First-principles data

Formula  Space group  Case  Method  Remark  Computed energy band gap [eV]  lab value
ZnBe2Te3  Cmc21  -  HSE06  -  2.7  -
Ta<sub>2</sub>Ti<sub>2</sub>Sr<sub>3</sub>O<sub>12</sub>  Pn-3m  -  HSE06  -  3.5  -
CuBa<sub>6</sub>Sb<sub>2</sub>  P-62m  -  r²SCAN  -  0.0  -
Tl2CN2  I4/mmm  -  r2SCAN+rVV10  -  0.0  -
chalcopyrite CdSiP<sub>2</sub>  -  -  DD-r2SCANH with spin-orbit coupling  -  2.1  band gap = 2.2 eV (chalcopyrite, 0 K)
AlCuSi<sub>2</sub>N<sub>4</sub>  I-4  -  DD-RSH-CAM with spin-orbit coupling  -  4.3  -
Bi<sub>2</sub>Sr<sub>2</sub>O<sub>5</sub>  Pnma  -  HSE06  -  3.2  -
In2SeS2  Cc  -  r2SCAN+rVV10  -  1.9  -
SnCd<sub>4</sub>Mg<sub>10</sub>Te<sub>16</sub>  Pma2  -  HSE06  -  1.8  -
spinel Al<sub>2</sub>ZnS<sub>4</sub>  -  -  r2SCAN+rVV10  -  2.9  band gap = 3.42 eV (spinel)
BeTe  P6<sub>3</sub>mc  -  HSE06  -  2.9  BeTe (zinc blende, F-43m): band gap = 2.8 eV (300 K, indirect, optical reflection)
quadruple perovskite Ru<sub>4</sub>Cu<sub>3</sub>NdO<sub>12</sub>  -  -  r²SCAN  4f levels left out  0.0  -
TiCuO<sub>3</sub>  Imm2  -  r2SCAN+U  -  0.9  -
Ba<sub>4</sub>GeP<sub>4</sub>  P-43n  -  HSE06  -  1.7  -
Pd<sub>2</sub>La<sub>2</sub>S  P-3m1  -  HSE06  -  0.0  -
TaAgO<sub>3</sub>  R-3c  start: HSE06  GW (G0W0 from HSE06)  -  4.0  -
La11Ni8Sb11  C2  -  HSE06  -  0.1  -
Ac2GaN3  Cmcm  -  HSE06  -  2.0  -
Ni<sub>3</sub>GeSi<sub>5</sub>  Cmce  -  r²SCAN  -  0.0  -
Heusler TiFe<sub>2</sub>Si  -  start: HSE06  GW (G0W0 from HSE06)  -  1.2  TiFe2Si (full Heusler L2_1, Fm-3m): band gap = 0.4 eV (film, 300 K, optical absorption)
Zr<sub>2</sub>Cu<sub>3</sub>NaO<sub>6</sub>  P6<sub>3</sub>/mcm  -  HSE06  -  3.6  -
Sn<sub>2</sub>Sr<sub>5</sub>P<sub>6</sub>  Pbam  -  HSE06  -  0.7  -
Fe13O20  P21/c  -  r2SCAN+U  -  0.4  -
Zn<sub>24</sub>S<sub>23</sub>  Pm  -  HSE06  -  3.1  -
CsSbSe<sub>2</sub>  P-1  nonmagnetic calculation  r²SCAN  -  1.9  -
V<sub>7</sub>BiBa<sub>12</sub>O<sub>32</sub>  Cm  -  HSE06  -  4.2  -
Tl<sub>5</sub>Au<sub>11</sub>NiGeAs<sub>4</sub>P<sub>8</sub>  Pm  -  LDA  -  0.0  -
Mg11InSe4S8  P1  -  DD-r2SCANH with spin-orbit coupling  -  2.0  -
AlTaOs<sub>2</sub>  Fm-3m  -  r2SCAN+rVV10  -  0.0  -
CuBaGeO  I4/mmm  -  r2SCAN+rVV10  -  0.0  -
Bi<sub>2</sub>AsS<sub>2</sub>  C2/m  -  HSE06  -  0.6  -
RbBaZrNbO6  P4/nmm  -  DD-RSH-CAM with spin-orbit coupling  -  4.7  -